ordered Zr0.75Ti0.25O2 in C222 | PBEsol | ΔH_f -3.46 eV atom⁻¹
tetragonal perovskite barium titanium oxide, +0.75% (100) biaxial strain | PET-MAD-S 1.6 (machine-learned potential) | energy difference ΔE with respect to the unstrained lattice 0.986 meV atom⁻¹ | mean in-plane stress σ_∥ (positive = tensile) 1.570 GPa
AuNi3 in R-3m | PET-OMat-S (machine-learned potential) | ΔH_f 0.17 eV atom⁻¹
lanthanum yttrium oxide in P-3m1, -0.5% (10-10) biaxial strain | MACE-MPA-0 (machine-learned potential) (remark: without LO-TO splitting) | top zone-centre optical mode 555 cm^-1
delta-Ni2Al3 | revPBE | cell volume per atom 14.1 Å³ per atom
ScBN2 in P3m1 | LDA | ΔH_f -1.09 eV atom⁻¹
GeSi7 in R3, -4.5% biaxial strain in the (0001) plane, other dimensions held | PET-OMat-S (machine-learned potential) | energy difference ΔE with respect to the unstrained lattice 50.31 meV atom⁻¹ | mean in-plane stress σ_∥ (positive = tensile) -10.33 GPa
CrW3C2N2 in Fmm2 | WC | N(E) within ~0.2 eV of E_F 0.377 states/eV per atom
B2 CoFe, at 12 gigapascals | rSCAN | cell volume per atom 10.8 Å³ per atom [observed: CoFe (Pm-3m) at ambient pressure: volume 11.66 Å³/atom (diffraction)]
TiCo2Hg in Fm-3m | r2SCAN (remark: without LO-TO splitting) | top zone-centre optical mode 234 cm^-1
cubic lanthanum orthoferrite | PBE+U (remark: doubtful) | cell volume per atom 12.5 Å³ per atom [observed: LaFeO3 (Pnma): volume 12.11 Å³/atom (diffraction)]
ScMoGa2 in Pmm2, -1% biaxial strain in the (001) plane | PBEsol | N(E) within ~0.2 eV of E_F 0.729 states/eV per atom | average electron speed at the Fermi level 3.084 10⁵ m/s | energy difference ΔE with respect to the unstrained lattice 2.531 meV atom⁻¹ | mean in-plane stress σ_∥ (positive = tensile) -2.214 GPa